First-principles data

Stillinger-Weber (force field) gives Zn6S2TeSe3 (P1) (uniaxial strain ∥ [001]: +1.5%) a strain energy of 1.444 meV per atom and a uniaxial normal stress (compression negative) of 1.370 GPa.
r2SCAN gives Ni2PdPtSi2 (P4mm) a mean atomic volume of 12.6 A^3/atom.
r2SCAN gives BiSnInPd3 (R3) (lattice parameters set to Au3InSnBi values) (remark: without LO-TO splitting) a maximum zone-center phonon frequency (no LO-TO splitting) of 141 cm^-1.
HSE06 gives Ca4KSb3 (P4/mmm) a calculated lowest direct band-gap energy E_dir of 0.930 eV, a hole effective mass m_h* harmonically averaged over directions of 0.356 m_0, an elastic stiffness coefficient c11 of 42.99 GPa, an elastic stiffness coefficient c12 of 8.46 GPa, an elastic stiffness coefficient c13 of 3.16 GPa and an elastic stiffness coefficient c33 of 20.10 GPa.
PBEsol gives Sn5SiC2 (R3m) (remark: without LO-TO splitting) a maximum zone-center phonon frequency (no LO-TO splitting) of 573 cm^-1.
r2SCAN gives GdCuMnGe2 (I-4m2) (-3.6% biaxial strain in the (100) plane) a magnetic moment of 2.17 Bohr magnetons per atom.
optB88-vdW gives AlCuS2 (P42/m) a mean atomic volume of 23.5 A^3/atom. In experiments on AlCuS2 (I-42d), the volume is 18.57 Å³/atom (diffraction).
PET-OMat-S (machine-learned potential) predicts that TaTi2N3 (Immm) (remark: without LO-TO splitting) has a maximum zone-center phonon frequency (no LO-TO splitting) of 583 cm^-1.
MS1 predicts that AlAu (Pm-3m) has a mean atomic volume of 15.8 A^3/atom.
r2SCAN predicts that LaYRu2Co2B4 (C222) (+1.5% uniaxial strain along [100], other dimensions held) has a lowest optical phonon frequency at Γ (imaginary shown as negative) of 106.5 cm^-1.
PET-OMAD-S (machine-learned potential) predicts that SnAlPt (F-43m) has a heat of formation of -0.67 eV per atom.
SevenNet-0 (machine-learned potential) predicts that BiGaO3 (Cm) has a mean atomic volume of 13.7 A^3/atom.
rVV10 gives GaInS3 (Cmc21) (uniaxial strain ∥ [100]: -1%) a lowest optical phonon frequency at Γ (imaginary shown as negative) of 39.29 cm^-1.
SG4 predicts that TaTiAl (P4/nmm) has a DOS within ~0.2 eV of E_F of 0.982 states/eV per atom.
SCAN gives AlScN2 (Pmmn) (remark: doubtful: it includes the strain energy of another functional's geometry) a heat of formation of -1.78 eV per atom.
PBEsol predicts that Al3MoTi2 (Cmmm) has a bulk modulus of 140 GPa.
r2SCAN gives GaCu5 (Cmmm) (biaxially strained by -1% in the (001) plane) a lowest optical phonon frequency at Γ (imaginary shown as negative) of 144.2 cm^-1.
PBEsol+SOC gives Sc2AuAg3 (P4mm) a DOS within ~0.2 eV of E_F of 0.396 states/eV per atom.
rev-vdW-DF2 predicts that ZnHgSeTe (P3m1) (+1.5% biaxial strain in the (001) plane) has a mean atomic volume of 30.6 A^3/atom.
r2SCAN gives Pd (Fm-3m) (+3.6% uniaxial strain along [110]) a mean atomic volume of 15.0 A^3/atom. Measurements on unstrained Pd (Fm-3m) find a volume of 14.71 Å³/atom (diffraction).
HSE06 predicts that SnNiLa (P63/mmc) has a lowest optical phonon frequency at Γ (imaginary shown as negative) of 44.48 cm^-1.
GW (G₀W₀@r²SCAN) gives ZnHfN2 (P3m1) (at 10 GPa) a calculated lowest direct band-gap energy E_dir of 3.877 eV.
TM gives Co2Si2Ge (P-3m1) a heat of formation of -0.42 eV per atom.
HSE06 gives pyrochlore Zr2Lu2O7 (Fd-3m) a D_calc of 7.615 g/cm3, a mean NN distance of 2.119 Å, an a-axis lattice constant of 10.40 Å and a mean distance d_avg of the 8 nearest atoms from the Lu site of 2.414 Å.
PET-OMat-S (machine-learned potential) gives TiK2Cl6 (P-3m1) a heat of formation of -1.96 eV per atom. Measurements on TiK2Cl6 (Fm-3m) find a formation enthalpy of -1747 kJ/mol.
HISS predicts that AlPt2In (Pmm2) has a mean atomic volume of 18.1 A^3/atom.
r2SCAN predicts that FeB-type TiSi (Pnma) (-0.5% biaxial strain in the (001) plane) has a DOS within ~0.2 eV of E_F of 0.275 states/eV per atom, a strain energy of 0.790 meV per atom and a half-trace of the in-plane stress tensor (compression negative) of -1.698 GPa.
HSE06+D3(BJ) gives Zr2TiSe3S3 (P1) a heat of formation of -1.60 eV per atom.
PET-OMat-S (machine-learned potential) predicts that MgRhF6 (R-3) has a mean atomic volume of 13.2 A^3/atom.
HSE06 gives Ga2LiRbS4 (I-4) (biaxially strained by +3% in the (100) plane) a unit cell dimension c of 9.399 Å, a D_calc of 3.001 g/cm3, a mean NN distance of 2.443 Å, a maximum distance from Ga to its first-shell neighbors of 2.355 Å and a lattice strain perpendicular to the (100) planes of -2.303 %.
LDA+U predicts that zinc-blende ZnSe (F-43m) (+0.75% uniaxial strain along [110]) has a calculated lowest direct band-gap energy E_dir of 1.618 eV. In experiments on unstrained ZnSe (F-43m), the band gap is 2.69 eV (direct).
rev-vdW-DF2 gives SnPt2HfCa (I-4m2) an elastic stiffness coefficient c33 of 178.1 GPa, an elastic stiffness coefficient c44 of 25.23 GPa, a ν_VRH of 0.384, a longitudinal sound velocity v_l (polycrystalline) of 3.667 km/s, a polycrystalline shear wave velocity of 1.590 km/s and a Debye temperature Θ_D from the average sound velocity of 190.0 K.